CaCl2·6H2O (P321): theory against experiment

Volume. Calculations give 9.61 Å³/atom with r²SCAN+rVV10, 9.651 Å³/atom with GGA-PBEsol, 10.38 Å³/atom with SevenNet-l3i5 (machine-learned potential) and 9.67 Å³/atom with r²SCAN+D3. Measurements give 10.11 Å³/atom (diffraction).

Density. Calculations give 1.8 g/cm³ with r²SCAN+rVV10, 1.795 g/cm³ with GGA-PBEsol and 1.79 g/cm³ with r²SCAN+D3. Measurements give 1.71 g/cm³ (hexagonal, 298 K) and 1.68 g/cm³ (288 to 298 K).

Lattice constant c. Calculations give 3.902 Å with r²SCAN, 4.027 Å with HSE and 3.895 Å with GGA-PBEsol. Experiment gives 3.954 Å (diffraction) and 3.955 Å (antarcticite).

Lattice constant a. Calculations give 7.751 Å with GGA-PBEsol, 7.881 Å with HSE and 7.842 Å with r²SCAN. Measurements give 7.86 Å, 7.88 Å (J1_3 type) and 7.876 Å (neutron diffraction).

Formation energy. Calculations give -1.31 eV/atom with GGA-PBEsol, -1.334 eV/atom with r²SCAN+D3, -1.34 eV/atom with r²SCAN+rVV10 and -1.218 eV/atom with SevenNet-l3i5 (machine-learned potential). Experiment gives -2609 kJ/mol for CaCl2(H2O)6, or -1.288 eV/atom (formation enthalpy, 298 K) and -623.15 kcal/mol for CaCl2(H2O)6, or -1.2868 eV/atom (formation enthalpy, single crystal, 298 K).